tetragonal Nb₅Al₃ (101) surface (space group I4/mcm), 4.5 Å film by HSE06 (remark: doubtful: it includes the strain energy of another functional's geometry) -> surface energy per unit area 2.17 J/m2
Ta2Mo5 (space group R-3m), (0001) surface, 19.3 Å film by HSEsol+SOC (remark: doubtful: it includes the strain energy of another functional's geometry) -> surface energy per unit area 3.47 J/m2
BaI2O6 (space group C2/c) by r2SCAN -> formation energy per atom -1.19 eV atom⁻¹; vs expt.: formation enthalpy -1027 kJ/mol (compiled standard thermochemical table)
tetragonal Nd₂Fe₂O₃Se₂ (100) surface (space group I4/mmm), 3.9 Å film by r2SCAN -> EA 4.30 eV
Zr4Sn2CN (space group P-3m1), neutral Zr vacancy (next to 3 N), 32-atom cell by N12 -> electronic density of states near the Fermi level (within about 0.4 eV) 0.415 states/eV per atom
monoclinic Sc₂PSb (space group C2/m) by optB88-vdW -> electronic density of states near the Fermi level (within about 0.4 eV) 0.264 states/eV per atom
tetragonal Ag₄SSe (space group P4mm), Ag-site Pb (Pb_Ag), 1 in 16 by LDA (remark: doubtful: it includes the strain energy of another functional's geometry) -> substitution energy 0.27 eV
BaTaSe3 (space group P63/mmc), Sc substituting for Ba, 1 in 6 by PET-OMat-S (machine-learned potential) -> substitution energy 1.53 eV
IrAl2O6 (space group P42/mnm), neutral Al-on-Ir antisite, 36-atom cell by BLYP -> electronic density of states near the Fermi level (within about 0.4 eV) 0.411 states/eV per atom
trigonal Hf₃PtCu₂Zn₃ (space group P31m), neutral Cu-on-Hf antisite defect (Cu_Hf), 27-atom cell, from the pure elements by r2SCAN+D3(BJ) (remark: doubtful: it includes the strain energy of another functional's geometry) -> defect formation energy 2.01 eV
monoclinic Co₄Pt₅Cu (space group Cm) by PBEsol -> magnetic moment 0.89 μB per atom
tetragonal TaAu₂Cu (110) surface (space group P4mm), 8.1 Å film by r2SCAN -> electronic density of states near the Fermi level (within about 0.2 eV) 0.664 states/eV per atom
hexagonal CaAuP (11-20) surface (space group P6₃/mmc), 8.5 Å film by HSE06 -> calculated lowest direct band-gap energy E_dir 1.518 eV
monoclinic MgPbSe₂ (space group C2/m) by HSE06 -> calculated width of the largest electronic gap close to E_F 1.220 eV, calculated E_LUMO − E_HOMO 1.220 eV
orthorhombic TaTiCo₆ (space group Cmmm) by PBEsol -> density 10.47 g/cm^3, mean nearest-neighbour distance 2.502 angstrom, average distance between Ti and its 12 nearest neighbours 2.529 angstrom, average distance between Ta and its 12 nearest neighbours 2.545 angstrom
tetragonal Rh₂PdSb (space group I4/mmm), Rh-site Ni (Ni_Rh), 1 in 16 by r2SCAN -> substitution energy 0.24 eV
monoclinic In₂SnBi₂ (space group C2/m) by MACE-MPA-0 (machine-learned potential) (remark: doubtful) -> polycrystalline shear modulus in the Voigt-Reuss-Hill approximation 6.30 GPa, aggregate Young's modulus Y (VRH) 17.95 GPa, Poisson's ratio from the Hill-averaged bulk and shear moduli 0.424
hexagonal Ru₅Ir (10-10) surface (space group P-62m), 4.0 Å film by HSE06 -> workfunction 4.30 eV
tetragonal NiAu₃ (space group P4/mmm), neutral C interstitial (Cᵢ), 32-atom cell, Au-rich by LDA (remark: doubtful: it includes the strain energy of another functional's geometry) -> defect formation energy 0.77 eV
cubic HfZrMoZn (space group F-43m), neutral H interstitial (Hᵢ), 32-atom cell, from the pure elements by PET-OMat-S (machine-learned potential) -> defect formation energy -0.27 eV
ZrTaIr2 (space group P4/mmm), (110) surface, 8.4 Å film by HSE06 -> workfunction 4.16 eV
tetragonal Nb₄WGe₃ (100) surface (space group I4/mcm), 10.0 Å film by r2SCAN -> workfunction 4.24 eV
monoclinic Sn₃Ge₄S₃Te₄ (space group Cm) by rev-vdW-DF2 -> calculated width of the largest electronic gap close to E_F 0.348 eV, calculated E_LUMO − E_HOMO 0.348 eV
cubic PtPS (space group P2₁3), S-site Cl (Cl_S), 1 in 16 by r2SCAN -> electronic density of states near the Fermi level (within about 0.4 eV) 0.416 states/eV per atom
NbW2MoCo8 (space group P-4m2), V substituting for W, 1 in 4 by r2SCAN+rVV10 -> electronic density of states near the Fermi level (within about 0.4 eV) 1.055 states/eV per atom, degree of spin polarisation around E_F -19.69 %, total magnetization of the cell 31.44 Bohr magnetons, maximum local spin moment 1.856 Bohr magnetons
hexagonal AuAg₅ (space group P-62m) by PET-OMat-S (machine-learned potential) -> atomic volume 17.9 Å³ per atom
orthorhombic AlNbO₄ (010) surface (space group P2₁2₁2), 9.9 Å film by HSE06 -> EA 3.68 eV
monoclinic InMnF₃ (100) surface (space group C2/m), 21.6 Å film by HSE06 (remark: not the ground state) -> EA 2.61 eV
hexagonal Ca₂Cu₂AsSb (space group P-6m2), neutral Cu monovacancy (V_Cu) (next to 3 As), 24-atom cell, from the pure elements by MACE-MPA-0 (machine-learned potential) -> defect formation energy 0.08 eV
monoclinic AuInSn (space group Cm), neutral Sn interstitial (Snᵢ), 36-atom cell by PBEsol -> electronic density of states near the Fermi level (within about 0.4 eV) 0.359 states/eV per atom
Sn2Nb2O7 (space group C2/m) by HSE06 -> calculated width of the largest electronic gap close to E_F 2.842 eV, calculated E_LUMO − E_HOMO 2.842 eV; vs expt.: Sn2Nb2O7 (pyrochlore, cubic, Fd-3m): band gap 2.22 eV (powder, UV-vis diffuse reflectance)
Ti₄AlN₃ MAX phase, Al-site Cr (Cr_Al), 25% Cr by PBEsol (remark: doubtful: the moment doesn't fit the electron count, so bands are partly filled on this k-mesh) -> total magnetization of the cell 2.788 Bohr magnetons, maximum local spin moment 2.492 Bohr magnetons